DFT results

We ran BEEF-vdW on InGaV2O8 (P2) (1 + 1 superlattice) and found that its ΔH_f is -2.0 eV/atom.
When LuVO4 (I41/amd) is measured, the volume is 12.80 Å³/atom (298 K, diffraction). When zircon-type LuVO4 (I41/amd) is calculated with PBEsol, the V/N is 13 A^3/atom.
We ran PBEsol on MnNiSi (Pnma, orthorhombic) and found that its ΔH_f is -0.5 eV/atom.
We ran r2SCAN on LaYFe2C4 (P1) (2 + 2 superlattice) (remark: doubtful) and found that its ΔH_f is -0.3 eV/atom.
When Mn2FeCo (C2/m, monoclinic) (2 + 2 superlattice) is calculated with r2SCAN, the electronic density of states near the Fermi level (within about 0.4 eV) is 1.254 states/eV per atom.
When U2SbAsSe2 (P21/m, monoclinic) (2 + 2 superlattice) is calculated with BEEF-vdW, the magnetic moment per atom is 0.9 μB/atom.
When ZrSnS2Te2 (Cc) is calculated with PBEsol, the ΔH_f is -0.7 eV/atom.
We ran PBEsol on YCu2Ni2In (P-4m2, tetragonal) (2 + 2 superlattice) and found that its calculated bandgap is 0.0 eV.
We ran HSE06 on SrSbO2Br (P21/m, monoclinic) and found that its ΔH_f is -2.1 eV/atom.
We ran OFR2 on BaCoRhP2 (I-4m2) and found that its electronic density of states near the Fermi level (within about 0.4 eV) is 0.743 states/eV per atom.
When TaNb2In (P2/m, monoclinic) (1 + 1 superlattice) is calculated with PBEsol, the calculated bandgap is 0.0 eV.
When CdTiAl2 (P4/mmm, tetragonal) is calculated with mBEEF, the V/N is 17 A^3/atom.
When TaAsP (Cm, monoclinic) is calculated with r2SCAN, the V/N is 17 A^3/atom.
When Ta2WMn (P4/mmm) is calculated with SevenNet-0 (machine-learned potential), the bulk modulus K is 234 GPa.
As measured, SnS2 (P-3m1) has a band gap of 2.1 eV (berndtite). When 2H-tin(IV) sulfide is calculated with PBEsol, the calculated bandgap is 1.5 eV.
We ran r2SCAN on CaSn2Se3 (P-3m1, trigonal) and found that its m_h* (harmonic average over directions) is 0.170 m0.